Computed values

formula & space group & case & theory & remark & result & experimental value \\
\hline
KF & Fm-3m & (001) surface, 10.8 Å film & PBEsol & doubtful: it includes the strain energy of another functional's geometry & surface energy 0.21 J/m² & - \\
rhombohedral MgSnN2 (magnesium tin nitride) & No. 160 & (11-20) slab, 5.1 Å film & LDA & - & surface energy 1.66 J/m² & - \\
cubic Hg4TeSe3 & No. 215 & - & Stillinger-Weber (force field) & - & volume 29.5 Å³ per atom & - \\
Al3GaH12 & R-3m & - & AM05 & - & volume 12.1 Å³ per atom & - \\
trigonal WMoS3Se & No. 156 & substitutional Nb on the Mo site (NbMo), 1 in 4 & LDA & doubtful: it includes the strain energy of another functional's geometry & substitution energy -0.37 eV & - \\
tetragonal Hf4CN2 & No. 139 & (100) slab, 6.7 Å film & LDA & - & mean distance to the nearest neighbour 2.186 Å; distance between the film's outermost nuclei 4.652 Å; shortest distance between two atoms 2.121 Å & - \\
rutile WO2 & P42/mnm & - & PBE & - & volume 11.2 Å³ per atom & WO2 (P21/c): volume = 11.09 Å³/atom (diffraction) \\
hexagonal NbSiC2 & No. 186 & neutral antisite Si on the Nb sublattice (SiNb), 32-atom cell, from the pure elements & vdW-DF-C09 & doubtful: it includes the strain energy of another functional's geometry & defect formation energy -0.39 eV & - \\
rhombohedral InAlPAs & No. 160 & substitutional Zn on the In site (ZnIn), 1 in 7 & PET-OMat-S (machine-learned potential) & - & substitution energy 0.03 eV & - \\
monoclinic BiSbSeTe2 & No. 10 & ultrathin sheet, 1 layer & r2SCAN+rVV10 & - & electron affinity 4.40 eV & - \\
trigonal Zn3SSe2 & No. 156 & - & LDA & - & theoretical widest gap near the Fermi level 1.388 eV; theoretical gap between filled and empty levels 1.388 eV & - \\
orthorhombic Mo2SSe3 & No. 31 & ultrathin sheet, 2 layers & HSE06@PBE & doubtful & ionization potential 5.58 eV & - \\
Sn2GeSiO8 & P2 & neutral Sn vacancy (site 1 of 2), 48-atom cell, from the pure elements & RPBE & doubtful: it includes the strain energy of another functional's geometry & defect formation energy 9.26 eV & - \\
hexagonal Li5Mg & No. 187 & (11-20) slab, 6.1 Å film & PET-OMAD-S (machine-learned potential) & - & surface energy 0.51 J/m² & - \\
trigonal Mg3STe2 & No. 156 & substitutional As on the Te site (AsTe) (site 1 of 2), 1 in 8 & PBE0 & doubtful & net spin moment of the cell 0.000 μB; largest spin moment on one atom 0.000 μB & - \\
r-boron nitride & No. 160 & - & r2SCAN+rVV10 & - & mean electron mass 0.49 electron masses & - \\
AlFeP2S6 & - & ultrathin sheet & LAK & - & net moment 0.30 μB per atom & - \\
orthorhombic SnGeO4 & No. 65 & neutral Li interstitial (Li_{i}), 24-atom cell, from the pure elements & PET-OMAD-S+D3(BJ) (machine-learned potential) & - & defect formation energy -0.88 eV & - \\
tetragonal SnSiO4 & No. 113 & (100) slab, 6.8 Å film & LAK & - & ionization potential 8.07 eV & - \\
rhombohedral TiTa3C3 & No. 160 & substitutional Nb on the Ta site (NbTa) (site 1 of 3), 1 in 12 & PET-MAD-S 1.6 (machine-learned potential) & - & substitution energy 0.03 eV & - \\
hexagonal zinc(II) selenide & - & substitutional As on the Se site (AsSe), under +2% of biaxial strain in the (0001) plane, 1 in 18 & HSE06 & - & theoretical widest gap near the Fermi level 1.880 eV; theoretical gap between filled and empty levels 0.104 eV; net spin moment of the cell 1 μB; largest spin moment on one atom 0.162 μB & ZnSe (P63mc): band gap = 2.87 eV (at 15 K, by transmission spectroscopy, on a single crystal) \\
hexagonal Zr3Cu3PdSi2 & No. 189 & - & LDA & doubtful: it includes the strain energy of another functional's geometry & energy of mixing from Zr3Cu4Si2 and Zr3Pd4Si2 in the P31m structure 23.71 meV/atom & - \\
monoclinic TiGe2O6 & No. 5 & - & SevenNet-0 (machine-learned potential) & - & bulk modulus 21 GPa & - \\
orthorhombic SnSi3 & No. 31 & (100) slab, 10.1 Å film, hydrogen-capped & BLYP & - & ionization potential 4.47 eV & - \\